Simulation summary

Q: What does MS0 give for a Na6OTe2(10-10) slab in P-3m1 (11.8 Å slab)?
A: The calculated band gap is 1.79 eV.

Q: What does DFT-HSE06 give for LaPt4Al3 in C2/m?
A: The calculated band gap is 0.00 eV.

Task: estimate the HISS result for a sheet of ZrTeHI in R3m (1 layer).
Answer: calculated band gap 2.48 eV

Q: What does DFT-HSE06 give for a PbSnSSe(11-20) slab in R3m (10.5 Å slab) (remark: doubtful: the cells may differ in a second way, such as a distortion that only some of them made, so their differences needn't come from the stated change)?
A: The calculated band gap is 1.00 eV.

Task: estimate the OFR2 result for a TiSnS4(001) slab in P2_1/c (12.2 Å slab).
Answer: calculated band gap 0.21 eV

Task: estimate the PBEsol+D3(BJ) result for SrCaAg3 in Cmcm.
Answer: calculated band gap 0.00 eV

When bulk Ag (Fm-3m) is measured, the band gap is 0 eV (a metal, no gap).
Q: What does DFT-HSE06 give for a fcc Ag(311) slab (9.8 Å slab)?
A: The calculated band gap is 0.00 eV.

Task: estimate the r2SCAN+D3(BJ) result for a two-dimensional (2D) nanosheet of PdV2Te6 in C2/m (1-layer-thick film).
Answer: calculated band gap 0.00 eV

Q: What does DFT-HSE06 give for the (11-20) surface of CoPt2Cu in R3m (4.0 Å film)?
A: The calculated band gap is 0.00 eV.

Task: estimate the DFT-HSE06 result for a Cu2CdSiS2Te2(110) slab in Fmm2 (11.5 Å slab).
Answer: calculated band gap 2.10 eV

Q: What does DFT-r2SCAN give for a LaTa2Fe3(110) slab in P4/mmm (4.3 Å slab)?
A: The calculated band gap is 0.00 eV.

Task: estimate the r2SCAN+SOC result for a BaIrRhB2(100) slab in I-4m2 (7.8 Å slab).
Answer: calculated band gap 0.00 eV

Task: estimate the DFT-PBEsol result for a Pt5Au(110) slab in P4/mmm (3.9 Å slab).
Answer: calculated band gap 0.00 eV

Q: What does DFT-HSE06 give for the (001) surface of KGaSe2 in C2/c (21.4 Å film)?
A: The calculated band gap is 3.41 eV.

Q: What does DFT-HSE06 give for a Mg5Rh6Sn(010) slab in Cmmm (6.6 Å slab)?
A: The calculated band gap is 0.00 eV.

Q: What does DFT-HSE06 give for CoTeO3 in Pnma (remark: not the ground state)?
A: The calculated band gap is 3.67 eV.

Q: What does TPSS give for an OsBiSe(010) slab in P2_1/c (9.6 Å slab)?
A: The calculated band gap is 0.00 eV.

Q: What does evGW0@PBEsol give for KAg3ZrS4 in P-43m?
A: The calculated band gap is 2.40 eV.

Task: estimate the DFT-HSE06 result for Y8Zn2In in C2/m.
Answer: calculated band gap 0.00 eV

Q: What does DFT-HSE06 give for the (110) surface of HfZr5Ru4 in P4/mmm (6.9 Å film)?
A: The calculated band gap is 0.00 eV.

Task: estimate the HISS result for an ilmenite-type ZnSiO3(11-20) slab (4.8 Å slab).
Answer: calculated band gap 5.57 eV

Q: What does HISS+SOC give for an ordered Mg0.4Cd0.6S0.2Te0.8(010) slab in Cm (4.5 Å slab)?
A: The calculated band gap is 3.37 eV.

Q: What does SCAN+rVV10 give for a sheet of CaPS3 in R-3 (1 layer)?
A: The calculated band gap is 3.27 eV.

Q: What does HISS give for a ScV4Ru5(110) slab in P4/mmm (6.4 Å slab)?
A: The calculated band gap is 0.00 eV.